According to AM05, a (11-20)-oriented hexagonal WO3 surface (P6/mmm) (film thickness 12.4 Å) has an ionization energy of 6.83 eV.
According to DFT-PBE, a neutral Se vacancy in rock-salt MgSe (Fm-3m) (54-atom cell) (remark: doubtful) has a calculated widest gap near the Fermi level of 0.664 eV. In experiments on undoped MgSe (zincblende, F-43m), the band gap is 4.0 eV.
At the DFT (r2SCAN) level, an In dopant on a Si site (In(Si)) (site 4 of 8) in GeSi2 (P1) (1 in every 16 substituted) shows a substitution energy of 1.11 eV.
According to DFT-PBE, a (0 1 0)-oriented CGeSi4 surface (Imm2) (film thickness 7.2 Å) has a density of states within about 0.2 eV of the Fermi level of 0.234 states/eV per atom.
According to DFT-PBE, Fe substituting for Zn (site 2 of 3) in CdZnO2 (P3m1) (1 in 9) has a lattice constant a of 3.423 Å, a lattice constant c of 17.24 Å, a mean distance from the doped site to its 4 nearest neighbours of 1.952 Å and a change in volume per atom of 0.337 %.
At the DFT-PBE level, the (110) surface of NbP (I41md) (7.1 Å film) shows a surface energy of 2.18 J/m².
At the DFT-PBEsol level, the (010) surface of LuZr (Cm) (8.2 Å film) shows a density of states within about 0.2 eV of the Fermi level of 1.315 states/eV per atom.
At the DFT-PBE level, TlGaTe2 (I4/mcm) shows a bulk modulus of 21 GPa.
According to DFT (LDA), GeSi7 (R3m) has a calculated widest gap near the Fermi level of 0.403 eV and a calculated gap between filled and empty levels of 0.403 eV.
According to PBE+D3(BJ), a nanosheet of 10H-PbI2 (P3m1) (thickness 1 layer) has an ionization energy of 6.33 eV.
According to PBE+D3(BJ), In6TeSSe4 (Cm) has a lattice constant a of 11.85 Å, a lattice constant b of 4.145 Å, a lattice constant c of 13.68 Å, a density of 6.148 g/cm³, a mean distance to the nearest neighbour of 2.679 Å and a β of the conventional cell of 110.5 °.
According to DFT (LDA), GaSe (P-6m2) has a formation energy of -0.55 eV per atom. Measurements on it find a formation enthalpy of -159 kJ/mol (298 K).
According to DFT (r2SCAN), a neutral Ag vacancy (V(Ag)) in chalcopyrite AgGaS2 (I-42d) (32-atom supercell) (remark: doubtful) has a net spin moment of the cell of 0.909 μB.
At the rev-vdW-DF2 level, a nanosheet of orthorhombic MoO3 (2 layers thick) shows an electron effective mass of 0.61 electron masses.
According to WC, GaAlNP (R3m) (remark: doubtful: it includes the strain energy of another functional's geometry) has a formation energy of -0.40 eV per atom.
According to DFT-PBEsol, Ti substituting for In (site 4 of 4) in In2AlSb3 (Cm) (8.33% Ti) has a net spin moment of the cell of 0.999 μB and a largest spin moment on one atom of 0.815 μB.
According to PBEsol+D3(BJ), a Bi dopant on a Te site (Bi(Te)) in In2Ga2Se3Te (P3m1) (1 in every 4 substituted) (remark: doubtful) has a net spin moment of the cell of 0.332 μB and a largest spin moment on one atom of 0.062 μB.
At the DFT (LDA) level, neutral Mo on the S site (Mo(S)) (site 1 of 6) in Mo2S3Te (P3m1) (36-atom supercell) (remark: doubtful: the moment doesn't fit the electron count, so bands are partly filled on this k-mesh) shows a net spin moment of the cell of 2.125 μB and a largest spin moment on one atom of 1.482 μB.
At the optB88-vdW level, Ge2SeTe (Pmc21) shows a calculated smallest direct gap of 0.808 eV.
According to AM05, a neutral Se-on-S antisite in a sheet of HfSSe (36-atom cell, from the pure elements) (remark: doubtful: it includes the strain energy of another functional's geometry) has a formation energy of 0.34 eV.
At the DFT-PBEsol level, a Hf dopant on a Ta site (Hf(Ta)) in Ta2Si (I4/mcm) (with 25% hafnium) shows a lattice constant a of 6.220 Å, a lattice constant c of 5.077 Å, a mean distance from the doped site to its 15 nearest neighbours of 3.040 Å and a change in volume per atom of 3.167 %.
According to DFT-PBE, a neutral Zr vacancy (V(Zr)) (site 1 of 2) in Ca3Zr3Sn2C2 (P-4m2) (30-atom supercell) has a density of states within about 0.4 eV of the Fermi level of 0.305 states/eV per atom.
At the DFT-PBEsol level, a (0 0 1)-oriented Ge-I surface (H-passivated thin film, t = 8.5 Å) shows a distance between the film's outermost nuclei other than H of 6.987 Å and a shortest distance between two atoms other than H of 2.435 Å.
According to rSCAN, Cs3KCl4 (Pm-3m) (remark: doubtful) has a hole mass (harmonic mean over directions) of 1.959 m_e.
At the HSE03 level, a nanosheet of ZrTiTe3Se (remark: doubtful: the k-points may have missed a band edge, or a crossing of bands) shows a calculated band gap of 0.18 eV.
At the DFT-PBEsol level, NaH4AsO5 (P21/m) shows a formation energy of -1.33 eV per atom.
According to HSE06@PBE, a nanosheet of ZrSSe (P3m1) (3 layers thick) (remark: doubtful: differences from other cells or methods may come from unequal k-meshes, smearings or other settings) has a calculated smallest direct gap of 2.193 eV.
At the PET-OMat-S (machine-learned potential) level, FeCo8Se6S2 (I4/mmm) shows a volume of 15.6 Å³ per atom.
At the DFT-PBEsol level, MnCo2ZnF8 (Pm) (remark: doubtful: it includes the strain energy of another functional's geometry) shows an energy of mixing from Co3ZnF8 and Mn3ZnF8 in the P2/m structure of 2.992 meV/atom.
At the r²SCAN+SOC level, BaAg2TiS4 (I222) shows a hole mass (harmonic mean over directions) of 0.350 m_e.
At the DFT (LDA) level, a Br dopant on a S site (Br(S)) (next to 3 Sn) in ZrSnS2Se2 (P3m1) (1 in every 8 substituted) (remark: doubtful) shows a net spin moment of the cell of 0.000 μB and a largest spin moment on one atom of 0.000 μB.
According to DFT-PBEsol, WMoRu6 (P-6m2) has a density of states within about 0.4 eV of the Fermi level of 0.967 states/eV per atom.